At the PET-OMat-S (machine-learned potential) level, super-Cmcm InSb (uniaxial strain ∥ [100]: +2.4%) (remark: doubtful: it relaxed to a cell whose proportions differ from the given one's by over 8%) shows a mean atomic volume of 30.1 Å³/atom. Measurements on unstrained InSb (F-43m) find a volume of 34.12 Å³/atom (diffraction). At the DFT-PBEsol level, CsRb₃I₈ (Cm, #8) shows a mean atomic volume of 50.4 Å³/atom. According to DFT-PBEsol, Cs2PbMnBr6 (P-3m1) (remark: doubtful: two programs disagree under PBEsol) has a mean atomic volume of 36.4 Å³/atom. According to r2SCAN+D3(BJ), RbNa₂P (Fm3̄m, #225) has a mean atomic volume of 23.9 Å³/atom.